First-principles data

Crystal & Space group & Theory & Remark & Result & experiment \\
\hline
TaFeOsGa & F-43m & DFT-HSE06 & - & theoretical least direct gap 1.75 eV; theoretical band gap with spin-orbit coupling 1.10 eV; theoretical least direct gap with spin-orbit coupling 1.72 eV & - \\
Rb₂Mg₂O₃ & P2₁/c & DFT-HSE06 & - & theoretical least direct gap 4.59 eV; theoretical band gap with spin-orbit coupling 4.52 eV & - \\
RbVBP₂O₈(OH) & P2₁/c & DFT-HSE06 & - & theoretical least direct gap 3.28 eV & - \\
palladium dioxide (PdO₂) & P6₃mc & DFT-HSE06 & - & theoretical least direct gap 2.95 eV; theoretical band gap with spin-orbit coupling 2.59 eV & - \\
hexaindium heptasulfide (In₆S₇) & P2₁/m & DFT-HSE06 & - & theoretical least direct gap 0.81 eV; theoretical band gap with spin-orbit coupling 0.81 eV & band gap 0.75 eV (intrinsic dark conductivity), band gap 0.64 eV (single crystal, electrical conductivity and Hall coefficient against temperature) \\
TlCo₂CrCl₈ & R3̄ & r2SCAN+U+rVV10 & - & theoretical least direct gap 2.04 eV; theoretical band gap with spin-orbit coupling 1.98 eV & - \\
HoTe₂O₅Cl & P1̄ & DFT-HSE06 & 4f levels left out & theoretical least direct gap 4.00 eV; theoretical band gap with spin-orbit coupling 3.95 eV; theoretical least direct gap with spin-orbit coupling 3.95 eV & - \\
Rb₂LiPBr₆ & Fm3̄m & DFT-HSE06 & - & theoretical least direct gap 3.11 eV; theoretical band gap with spin-orbit coupling 2.55 eV & - \\
C₁₃H₉NOS & P2₁ & DFT-HSE06 & - & theoretical least direct gap 3.34 eV; theoretical band gap with spin-orbit coupling 3.29 eV & - \\
CsBe2TiF8 & P-1 & r2SCAN+U & - & theoretical least direct gap 2.11 eV & - \\
rock-salt cesium bromide & - & r2SCAN+rVV10 & - & theoretical least direct gap 4.87 eV & CsBr (Pm-3m): band gap 7.3 eV \\
KH5 & Imm2 & DFT-HSE06 & - & theoretical least direct gap 4.51 eV; theoretical band gap with spin-orbit coupling 4.06 eV & - \\
CuCoF₇ & Imma & DFT-HSE06 & - & theoretical least direct gap 2.63 eV & - \\
C16H14N4O2 & P-1 & DFT-HSE06 & - & theoretical least direct gap 2.16 eV; theoretical band gap with spin-orbit coupling 2.14 eV & - \\
Ba₄LaTiNb₃O₁₅ & P3m1 & DFT-HSE06 & - & theoretical least direct gap 4.12 eV; theoretical band gap with spin-orbit coupling 4.08 eV & - \\
beta-potassium silanide & Pnma & DFT-HSE06 & - & theoretical least direct gap 3.24 eV; theoretical band gap with spin-orbit coupling 3.24 eV & - \\
V(PO4)(OH) & C2/c & DFT-HSE06 & - & theoretical least direct gap 2.83 eV & - \\
Rb₃Sm₂HoTe₆ & C2/m & r2SCAN+rVV10 & 4f levels left out & theoretical least direct gap 2.13 eV & - \\
Eu₅O₄(SeO₃)₂Cl₃ & C2/m & DFT-HSE06 & - & theoretical least direct gap 2.23 eV & - \\
MgIn₂F₄ & I4/mmm & DFT-HSE06 & - & theoretical least direct gap 3.43 eV; theoretical band gap with spin-orbit coupling 3.36 eV & - \\
LaGaV₂O₈ & P3̄m1 & DFT-HSE06 & - & theoretical least direct gap 5.10 eV; theoretical band gap with spin-orbit coupling 4.88 eV & - \\
Na₂CuSnSe₄ & I4̄ & DFT-HSE06 & - & theoretical least direct gap 1.52 eV; theoretical band gap with spin-orbit coupling 0.93 eV & - \\
BaCaZnSb₂ & Cmc2₁ & DFT-HSE06 & - & theoretical least direct gap 0.77 eV; theoretical band gap with spin-orbit coupling 0.36 eV; theoretical least direct gap with spin-orbit coupling 0.70 eV & - \\
Cs2HgCl2F2 & I4/mmm & DFT-HSE06 & - & theoretical least direct gap 4.76 eV; theoretical band gap with spin-orbit coupling 3.65 eV; theoretical least direct gap with spin-orbit coupling 4.67 eV & - \\
La₅C₂Cl₉ & P1̄ & DFT-HSE06 & - & theoretical least direct gap 2.43 eV; theoretical band gap with spin-orbit coupling 2.41 eV & - \\
V2(SO4)3 & C2/c & DFT-HSE06 & - & theoretical least direct gap 2.95 eV & - \\
yttrium titanium tantalate (YTiTaO₆) & P2₁/c & DFT-HSE06 & - & theoretical least direct gap 5.19 eV; theoretical band gap with spin-orbit coupling 5.18 eV; theoretical least direct gap with spin-orbit coupling 5.18 eV & - \\
FrAuSe₂ & P4/mbm & r2SCAN+rVV10 & - & theoretical least direct gap 1.36 eV; theoretical band gap with spin-orbit coupling 0.92 eV; theoretical least direct gap with spin-orbit coupling 1.33 eV & - \\
Tl₂AcReO₆ & C2/m & DFT-r2SCAN & - & theoretical least direct gap 1.77 eV; theoretical band gap with spin-orbit coupling 1.08 eV & - \\
K₂PuNb₃O₁₂ & R3̄m & r2SCAN+U & - & theoretical least direct gap 1.54 eV; theoretical band gap with spin-orbit coupling 1.45 eV & - \\
Rb₃VOF₅ & I4mm & DFT-HSE06 & - & theoretical least direct gap 4.18 eV & - \\
RbPu₂F₈ & C2/m & DFT-HSE06 & - & theoretical least direct gap 0.38 eV & - \\